First-principles data

Task: estimate the DFT (PBE) result for AuCu<sub>3</sub>Sn<sub>4</sub> [C2/m].
Answer: D(E) averaged from about 0.4 eV below to about 0.4 eV above E<sub>F</sub> 0.336 states/eV per atom

Task: estimate the DFT (LDA) result for tin-site antimony (site 2 of 3) in Ir<sub>5</sub>Sn<sub>7</sub> [I4mm] (14.3% Sb substitution).
Answer: D(E) averaged from about 0.4 eV below to about 0.4 eV above E<sub>F</sub> 0.305 states/eV per atom

Task: estimate the DFT (PBEsol) result for a neutral manganese vacancy defect in MnNiF<sub>4</sub> [Cmmm] (calculated in a cell of 24 atoms) (remark: not the ground state).
Answer: mean outward displacement of first-shell atoms from the defect site 0.132 Å and displacement d<sub>max</sub> of the most displaced host atom 0.233 Å

Task: estimate the DFT (PBEsol) result for a thin film exposing the (0001) face of Ba<sub>3</sub>GaN<sub>3</sub> (roughly 8 angstroms thick, using the ordered phase's crystallographic axes, outermost gallium atoms replaced by aluminum).
Answer: electron affinity (EA) 2.31 eV

As measured, bulk SiO2 (P42/mnm) has an optical gap of 8.75 eV (single crystal, 290 K, optical absorption threshold).
Task: estimate the DFT (PBE) result for the (110) surface of SiO2 [I-4] (6.3 Å film).
Answer: theoretical smallest direct gap 3.436 eV

Task: estimate the SevenNet-l3i5 (machine-learned potential) result for a neutral hafnium vacancy defect in HfZr<sub>2</sub>CN<sub>2</sub> [P3m1] (relative to the pure elements, supercell of 24 atoms).
Answer: energy of formation 5.32 eV

Task: estimate the DFT (PBE) result for NaInH<sub>2</sub>O<sub>2</sub> [C2].
Answer: lattice parameter a 7.095 Å, lattice parameter b 7.084 Å, unit cell dimension c 3.033 Å, mass per unit volume 3.747 g/cm³, average distance from each atom to its closest neighbor 1.478 Å and average distance from In to its 14 nearest neighbors 2.834 Å

Q: What does DFT (r2SCAN) give for the (001) face of manganese phosphide (MnP) [Pnma] (5.8 Å slab) (remark: doubtful)?
A: The work function φ is 5.12 eV.

Q: What does DFT (LDA) give for Mg<sub>2</sub>CdZnO<sub>4</sub> [P4/mmm]?
A: The theoretical HOMO-LUMO gap is 0.177 eV.

Task: estimate the DFT (PBEsol) result for mercury-site aluminum in potarite (PdHg) [P4/mmm] (1 in every 16 substituted).
Answer: lattice parameter a 3.016 Å, unit cell dimension c 3.721 Å, avg. dopant–NN distance (12 neighbors) 2.816 Å and ΔV<sub>atom</sub>/V<sub>atom</sub> -0.894 %

Q: What does DFT (PBEsol) give for InGa<sub>3</sub>As<sub>2</sub>Sb<sub>2</sub> [Cm] (remark: doubtful)?
A: The G<sub>Hill</sub> is 30.98 GPa, the E<sub>Hill</sub> is 78.44 GPa, the Poisson's ratio (Voigt–Reuss–Hill average) is 0.266, the calculated Vickers hardness (empirical relation) is 4.678 GPa, the polycrystalline longitudinal elastic wave velocity v<sub>l</sub> is 4.191 km/s and the polycrystalline transverse sound velocity is 2.366 km/s.

Task: estimate the HSE06@PBE result for a neutral silicon-on-germanium antisite defect (site 6 of 6) in ordered Ge<sub>0.75</sub>Si<sub>0.25</sub> [P3m1] (calculated in a cell of 32 atoms).
Answer: theoretical largest energy gap near the Fermi level 0.874 eV and theoretical HOMO-LUMO gap 0.874 eV

Q: What does PET-OMat-S (machine-learned potential) give for a neutral sulfur-on-selenium antisite defect (site 1 of 2) in Zn<sub>3</sub>SSe<sub>2</sub> [P6<sub>3</sub>mc] (relative to the pure elements, supercell of 36 atoms)?
A: The energy of formation is -0.21 eV.

Experimentally, PtS (P42/mmc) has a formation enthalpy of -82.4 kJ/mol, or -0.427 eV/atom (cooperite, 298.15 K).
Q: What does DFT (r2SCAN) give for tetragonal platinum monosulfide (remark: doubtful: it includes the strain energy of another functional's geometry)?
A: The formation energy per atom is -0.54 eV atom⁻¹.

Q: What does DFT (LDA) give for FeSi-type manganese monosilicide(001) (6.8 Å slab) (remark: doubtful: it includes the strain energy of another functional's geometry)?
A: The surface energy σ is 2.52 J/m².

Q: What does GFN1-xTB (tight binding) give for B<sub>4</sub>PN<sub>3</sub> [P-43m]?
A: The hole eff. mass (directional harmonic avg.) is 0.557 mₑ, the G<sub>Hill</sub> is 240.7 GPa, the E<sub>Hill</sub> is 566.7 GPa, the Γ-point frequency of the computational cell's topmost phonon branch is 1081 cm⁻¹, the mixing energy relative to BN and BP in the F-43m structure is 416.8 meV per atom and the Poisson's ratio (Voigt–Reuss–Hill average) is 0.177.

Q: What does DFT (PBEsol) give for a neutral hafnium vacancy defect in ordered Hf<sub>0.5</sub>Zr<sub>0.5</sub>N [P-6m2] (calculated in a cell of 36 atoms)?
A: The D(E) averaged from about 0.4 eV below to about 0.4 eV above E<sub>F</sub> is 0.262 states/eV per atom.

Q: What does DFT (PBEsol) give for Ti<sub>2</sub>TaNi<sub>3</sub>Ge<sub>3</sub> [Amm2]?
A: The mass per unit volume is 9.076 g/cm³, the average distance from each atom to its closest neighbor is 2.446 Å, the lattice parameter a is 3.679 Å, the lattice parameter b is 10.73 Å, the unit cell dimension c is 6.214 Å and the average distance from Ni to its 4 nearest neighbors is 2.388 Å.

Q: What does DFT (PBEsol) give for TlBiCl4 [Cmmm]?
A: The lattice parameter a is 9.807 Å, the lattice parameter b is 10.07 Å, the unit cell dimension c is 4.148 Å, the mass per unit volume is 4.500 g/cm³, the average distance from each atom to its closest neighbor is 2.758 Å and the average distance from Bi to its 6 nearest neighbors is 2.727 Å.

Q: What does DFT (PBE) give for a Cd3SSeTe(100) slab [Imm2] (film thickness 8.9 Å)?
A: The electron affinity (EA) is 4.29 eV.

Q: What does SCAN give for Re<sub>2</sub>SbS<sub>2</sub> [P2<sub>1</sub>/m] (remark: doubtful: it includes the strain energy of another functional's geometry)?
A: The formation energy per atom is -0.09 eV atom⁻¹.

Task: estimate the DFT (PBE) result for B1 lanthanum phosphide(001) (15.1 Å slab) (remark: doubtful).
Answer: D(E) averaged from about 0.2 eV below to about 0.2 eV above E<sub>F</sub> 0.053 states/eV per atom

Q: What does PET-OMat-S (machine-learned potential) give for ZrWGa6 [C2/m]?
A: The compression modulus is 111 GPa.

Q: What does DFT (LDA) give for HfTaSe2Te2 [Pm]?
A: The D(E) averaged from about 0.4 eV below to about 0.4 eV above E<sub>F</sub> is 0.452 states/eV per atom.